r2SCAN meta-GGA gives a substitutional beryllium impurity at the aluminum site (Be(Al)) in WAl12 (Im-3, No. 204) (4.17% Be) a lattice parameter a of 7.508 Å, a ⟨d_NN⟩ (dopant site, 11-fold coordination) of 2.745 Å and a lattice volume change on a per-atom basis of -1.222 %. r2SCAN meta-GGA gives an iridium-for-bismuth substitution in Ba2AlBiO6 (Fm-3m) (sublattice concentration 1/4) a lattice parameter a of 8.103 Å, a ⟨d_NN⟩ (dopant site, 6-fold coordination) of 1.989 Å and a lattice volume change on a per-atom basis of -1.048 %. r2SCAN meta-GGA gives Al substituting for Ge in K2MnGeF6 (R-3) (1 in 4) a lattice parameter a of 6.083 Å, a cell length c of 14.19 Å, a ⟨d_NN⟩ (dopant site, 6-fold coordination) of 1.837 Å and a lattice volume change on a per-atom basis of -2.211 %. r2SCAN meta-GGA gives a substitutional nitrogen impurity at the oxygen site (N(O)) in Ba2ScAuO6 (Fm-3m, No. 225) (1 in 24) a lattice parameter a of 8.202 Å, a ⟨d_NN⟩ (dopant site, 2-fold coordination) of 2.081 Å and a lattice volume change on a per-atom basis of 0.488 %. r2SCAN meta-GGA predicts that a substitutional tantalum impurity at the niobium site (Ta(Nb)) in ZrNbRuC (P-6m2, No. 187) (1 in 8) has a lattice parameter a of 3.143 Å, a cell length c of 13.65 Å, a ⟨d_NN⟩ (dopant site, 3-fold coordination) of 2.180 Å and a lattice volume change on a per-atom basis of -0.043 %. r2SCAN meta-GGA gives InGa3Al3P7 (R3m, No. 160) a lattice parameter a of 3.906 Å and a cell length c of 67.16 Å. rVV10 gives a substitutional bromine impurity at the selenium site (Br(Se)) (6-fold site) in As8Se3 (R-3m, No. 166) (1 in 12) a lattice parameter a of 3.860 Å, a cell length c of 62.22 Å, a ⟨d_NN⟩ (dopant site, 6-fold coordination) of 3.021 Å and a lattice volume change on a per-atom basis of 1.730 %. r2SCAN meta-GGA gives a substitutional phosphorus impurity at the nitrogen site (P(N)) (site 2 of 2) in gamma-Nb4N3 (1 in 15) a lattice parameter a of 4.436 Å, a cell length c of 8.729 Å, a ⟨d_NN⟩ (dopant site, 6-fold coordination) of 2.375 Å and a lattice volume change on a per-atom basis of 3.191 %. r2SCAN meta-GGA gives a substitutional silicon impurity at the gallium site (Si(Ga)) (next to 1 Au and 2 Ga) in Sc3Au2Ga4 (C2/m, No. 12) (1 in 16) a lattice parameter a of 10.03 Å, a unit-cell parameter b of 4.397 Å, a cell length c of 8.136 Å, a ⟨d_NN⟩ (dopant site, 3-fold coordination) of 2.513 Å and a lattice volume change on a per-atom basis of -0.248 %. r2SCAN meta-GGA predicts that Pd5Se2 (P-1, No. 2) has a lattice parameter a of 5.540 Å, a unit-cell parameter b of 6.073 Å and a cell length c of 7.497 Å. r2SCAN meta-GGA predicts that RbSbTe2 (R-3m, No. 166) has a lattice parameter a of 4.508 Å and a cell length c of 25.73 Å. r2SCAN meta-GGA predicts that TaNb7C4 (Cm, No. 8) (close pair) has a lattice parameter a of 9.942 Å, a unit-cell parameter b of 6.183 Å, a cell length c of 10.96 Å and a closest separation of the Ta atom pair of 2.989 Å. r2SCAN meta-GGA gives Co substituting for Fe in FeRh4 (I4/mmm) (1 in 5) (remark: not the ground state) a lattice parameter a of 2.695 Å, a cell length c of 18.57 Å, a ⟨d_NN⟩ (dopant site, 12-fold coordination) of 2.614 Å and a lattice volume change on a per-atom basis of -0.268 %. Measurements on CdTe (P63mc) find a = 4.57, c = 7.47 Å and a density of 5.9 g/cm³ (wurtzite, 300 K). r2SCAN meta-GGA gives wurtzite CdTe a lattice parameter a of 4.632 Å, a cell length c of 7.597 Å, a calculated density of 5.647 g/cm³, a mean distance to the closest neighbouring atom of 2.840 Å and a shortest interatomic distance of 2.840 Å. As measured, UAu2 (P6/mmm) has a = 4.756, c = 3.11 Å (diffraction). DFT (PBEsol) predicts that UAu2 (P6/mmm, No. 191) (remark: not the ground state) has a lattice parameter a of 4.782 Å and a cell length c of 2.930 Å. r2SCAN meta-GGA predicts that Y3Au2Ga (P4/mmm, No. 123) has a lattice parameter a of 3.574 Å, a cell length c of 10.80 Å, a calculated density of 8.794 g/cm³, a mean distance to the closest neighbouring atom of 3.091 Å and a shortest interatomic distance of 3.079 Å. r2SCAN+rVV10 gives Pt substituting for Sn (6-fold site) in Sn3O4 (P21/c) (1 in 12) a lattice parameter a of 8.152 Å, a unit-cell parameter b of 4.821 Å, a cell length c of 5.708 Å, a ⟨d_NN⟩ (dopant site, 6-fold coordination) of 2.018 Å and a lattice volume change on a per-atom basis of -1.179 %. r2SCAN meta-GGA predicts that Zr3MoRh2 (P-3m1, No. 164) has a lattice parameter a of 4.659 Å and a cell length c of 11.37 Å. r2SCAN meta-GGA predicts that LaNi2O4 (I4_1/a, No. 88) has a lattice parameter a of 5.794 Å and a cell length c of 9.688 Å. HSE06+D3 predicts that a substitutional titanium impurity at the silicon site (Ti(Si)) in CuSiO3 (Pmma, No. 51) (25% Ti) (remark: not the ground state) has a lattice parameter a of 8.671 Å, a unit-cell parameter b of 2.894 Å, a cell length c of 4.734 Å, a ⟨d_NN⟩ (dopant site, 4-fold coordination) of 1.796 Å and a lattice volume change on a per-atom basis of 1.448 %. r2SCAN meta-GGA gives a substitutional arsenic impurity at the carbon site (As(C)) in monoclinic Ag2CO3 (16.7% As) a lattice parameter a of 3.185 Å, a unit-cell parameter b of 9.930 Å, a cell length c of 4.924 Å, a ⟨d_NN⟩ (dopant site, 3-fold coordination) of 1.676 Å and a lattice volume change on a per-atom basis of 3.633 %. DFT (PBEsol) gives a substitutional platinum impurity at the nickel site (Pt(Ni)) in Ca2Rh3Ni (R-3m, No. 166) (1 in 4) a lattice parameter a of 5.269 Å, a cell length c of 12.58 Å, a ⟨d_NN⟩ (dopant site, 6-fold coordination) of 2.643 Å and a lattice volume change on a per-atom basis of 1.417 %. r2SCAN meta-GGA gives a substitutional yttrium impurity at the strontium site (Y(Sr)) in double perovskite Sr2InSbO6 (25% Y) a lattice parameter a of 5.683 Å, a unit-cell parameter b of 5.862 Å, a cell length c of 9.923 Å, a ⟨d_NN⟩ (dopant site, 8-fold coordination) of 2.485 Å and a lattice volume change on a per-atom basis of 1.237 %. r2SCAN meta-GGA gives Pt substituting for Al in NiAs-type AlP (P63/mmc) (1 in 18) a lattice parameter a of 3.590 Å, a cell length c of 5.710 Å, a ⟨d_NN⟩ (dopant site, 6-fold coordination) of 2.488 Å and a lattice volume change on a per-atom basis of -0.004 %.